First-principles data

In3GaSe3S [P3m1, no. 156], (0001) in-plane biaxial strain of +2.25% / MACE-MPA-0+D3(BJ) (machine-learned potential) / volume per atom: 29 Å³/atom
NiPt [Pm-3m, no. 221] / DFT (r2SCAN) / density of states within about 0.2 eV of the Fermi energy: 1.521 states/eV per atom
low quartz (silica) / DFT (PBEsol) / volume per atom: 13 Å³/atom; vs experimental value: volume 12.58 Å³/atom (diffraction)
Mo2Ti2Si3Ge [Pm, no. 6], (001) in-plane biaxial strain of -0.5% / DFT (PBEsol) / longest Ge–neighbour distance in the first coordination sphere: 3.012 angstrom / (001) out-of-plane strain: 0.475 %
SnGe2Si3N8 [C2/m, no. 12] / DFT (PBEsol) / unit-cell edge length a: 9.955 angstrom / cell length b: 5.729 angstrom / length of lattice vector c: 5.781 angstrom / density ρ: 5.665 g cm⁻³ / average distance from each atom to its closest neighbor: 1.856 angstrom / lattice angle β of the conventional cell: 125.1 degrees
rock-salt tin telluride [Fm-3m, no. 225], external pressure of 3 GPa / DFT (r2SCAN) / volume per atom: 30 Å³/atom; vs experimental value: SnTe (Fm-3m) at ambient pressure: volume 31.55 Å³/atom (diffraction)
TaMnB4 [Pmmm, no. 47] / DFT (PBEsol) / density of states within about 0.4 eV of the Fermi energy: 0.391 states/eV per atom / maximum local spin moment: 1.974 Bohr magnetons
Fe5Co3Ni2 [Cmmm, no. 65], (001) in-plane biaxial strain of +1% / EAM (force field) / volume per atom: 11 Å³/atom
SnSi3C2Ge2 [Pmm2] / GFN1-xTB (tight binding) / volume per atom: 17 Å³/atom
GeSi6C6Sn [R3m, no. 160] / DFT (PBE) / volume per atom: 12 Å³/atom
SrPbHfZrO6 [R3m, no. 160] / HSE06@PBE / calculated E_g^dir: 5.550 eV
Ta4ReS10, sheet / DFT (PBE) / work function: 5.7 eV
ordered Hg0.5Zn0.5S [P3m1, no. 156], cell parameters taken from CdZnS2 / B3LYP / calculated E_g^dir: 1.757 eV
Sc2ZrSiO7 [Cmc2_1, no. 36] / DFT (LDA) / electron effective mass m*: 3.42 m0
Zn3STe2 [I4/mmm, no. 139] / DFT (LDA) / density of states within about 0.2 eV of the Fermi energy: 0.265 states/eV per atom
HfTi2N3 [I4/mmm, no. 139] / PET-MAD-S 1.6 (machine-learned potential) / volume per atom: 10 Å³/atom
CsLiMoS4 [F-43m, no. 216] / DFT (PBEsol) / volume per atom: 39 Å³/atom
PbZnSe2, 2D slab / DFT (LDA) (remark: doubtful) / EA: 5.2 eV
TaSnS3Se [P3m1, no. 156] / PBE+D3(BJ) / density of states within about 0.2 eV of the Fermi energy: 0.350 states/eV per atom
GeSc2Se2Te2, 2D slab / DFT (PBEsol) (remark: doubtful) / work function: 5.4 eV
KScPb2O6 [Amm2, no. 38] / DFT (r2SCAN) (remark: doubtful) / density of states within about 0.2 eV of the Fermi energy: 0.069 states/eV per atom
MoSnSe4 [P2/m, no. 10] / rev-vdW-DF2 / calculated band-gap energy: 0.0 eV
CaTiO3 (calcium titanate) [Pm-3m, no. 221], cell parameters taken from CaZrO3 / PBE0 / calculated E_g^dir: 4.020 eV; vs experimental value: unstrained CaTiO3 (orthorhombic perovskite, Pnma): smallest direct gap 3.5 eV (Gamma-Gamma, approximate)
Heusler TiCo2Sn [Fm-3m] / DFT (PBEsol) / elastic stiffness constant C12: 146.0 GPa / elastic stiffness constant C44: 105.3 GPa / maximum local spin moment: 1.011 Bohr magnetons / polycrystalline Poisson's ratio ν (Hill average): 0.304 / longitudinal wave velocity of the polycrystalline aggregate: 5.827 km/s / S-wave velocity of the polycrystalline material: 3.091 km/s; vs experimental value: ordered moment 1.03 μB (for Co, Moment per Co)